r2SCAN meta-GGA gives MgNi5 (Cmmm) (remark: doubtful) an atomic volume of 11.3 Å³ per atom.
optPBE-vdW predicts that W4MoGe3 (I4/mcm) has an atomic volume of 15.5 Å³ per atom.
DFT (PBEsol) predicts that TiWAlC (P-6m2) (+1% uniaxial strain along [1-100]) has an atomic volume of 13.3 Å³ per atom.
DFT (PBEsol) predicts that Mn2Fe5Co (P4mm) has an atomic volume of 10.8 Å³ per atom.
DFT (PBEsol) gives TaHf7N4 (P3m1) ((0001) biaxial strain, ε = -1.6%) an atomic volume of 14.6 Å³ per atom.
PET-MAD-S 1.6 (machine-learned potential) gives Ta6SiC2 (P-6) an atomic volume of 14.1 Å³ per atom.
r2SCAN meta-GGA gives Sn2HfPbO6 (P4mm) an atomic volume of 13.9 Å³ per atom.
PET-OMat-S (machine-learned potential) gives In5PAs4 (Imm2) (+1.5% biaxial strain in the (100) plane) an atomic volume of 29.6 Å³ per atom.
MACE-MPA-0 (machine-learned potential) gives Ba2PdNiSb2 (P-6m2) (+2.4% biaxial strain in the (0001) plane) an atomic volume of 30.1 Å³ per atom.
MS-PBEl gives Pd2Te3 (R-3) an atomic volume of 23.8 Å³ per atom.
DFT (PBEsol) predicts that Sn4SSeTe2 (Cmmm) (under 4 GPa pressure) has an atomic volume of 26.3 Å³ per atom.
MACE-MPA-0 (machine-learned potential) gives InGaB4 (Immm) (remark: doubtful: it relaxed to a cell whose proportions differ from the given one's by over 8%) an atomic volume of 11.0 Å³ per atom.
SevenNet-0 (machine-learned potential) predicts that PbHg2SeTe2 (P3m1) has an atomic volume of 37.7 Å³ per atom.
BEEF-vdW predicts that Hf2Zr2O (P4/mmm) has an atomic volume of 18.7 Å³ per atom.
DFT (PBEsol) gives Ti4CoAl3 (Cm) an atomic volume of 15.1 Å³ per atom.
LAK predicts that CoInSn (F-43m) has an atomic volume of 20.4 Å³ per atom.
optB86b-vdW gives antiperovskite Sr3SnO (Pm-3m) an atomic volume of 26.8 Å³ per atom.
HISS gives NbCo4Al3 (P4/mmm) an atomic volume of 11.6 Å³ per atom.
DFT (PBEsol) predicts that Fe2Ir4Au3 (C2/m) has an atomic volume of 14.5 Å³ per atom.
MACE-MPA-0 (machine-learned potential) predicts that Rb4IrS4 (C2/m) (remark: not the ground state) has an atomic volume of 33.2 Å³ per atom.
PET-OMat-S+D3(BJ) (machine-learned potential) gives C5H3I2N (Fmm2) (uniaxially strained by +1.5% along [100]) an atomic volume of 16.0 Å³ per atom. Measurements on unstrained C5H3I2N (Fmm2) find a volume of 16.30 Å³/atom (148 K, diffraction).
HSE06 hybrid DFT gives Mn3Se4 (Fd-3m) an atomic volume of 22.9 Å³ per atom.
DFT (PBEsol) gives ScCr5 (C2/m) an atomic volume of 12.4 Å³ per atom.
SevenNet-0 (machine-learned potential) gives Ti5MoFe6 (Immm) (remark: doubtful: it relaxed to a cell whose proportions differ from the given one's by over 8%) an atomic volume of 13.1 Å³ per atom.
TPSS predicts that NbW2Al5 (P4/mmm) has an atomic volume of 15.5 Å³ per atom.
HSEsol predicts that PtCo3Ni (R3m) (uniaxially strained by +1.5% along [010]) has an atomic volume of 12.3 Å³ per atom.
r2SCAN meta-GGA gives Ba2CoB2O6 (R-3m) an atomic volume of 12.4 Å³ per atom.
DFT (PBEsol) predicts that Ta2Mn3Al (Cmmm) ((001) biaxial strain, ε = +2.4%) has an atomic volume of 13.8 Å³ per atom.
PET-OMat-S (machine-learned potential) predicts that Sr2Zn4Ga3Sn (P-4m2) ((110) biaxial strain, ε = +2.4%) has an atomic volume of 22.6 Å³ per atom.
HSE06 hybrid DFT predicts that Cu2NiSn (R3m) has an atomic volume of 13.7 Å³ per atom. Experimentally, Cu2NiSn (Fm-3m) has a volume of 13.26 Å³/atom (diffraction).
r2SCAN meta-GGA predicts that Sn3Ge2 (Imm2) (uniaxially strained by -0.5% along [001]) has an atomic volume of 29.9 Å³ per atom.
DFT (PBEsol) gives TaNbB3 (Amm2) an atomic volume of 9.9 Å³ per atom.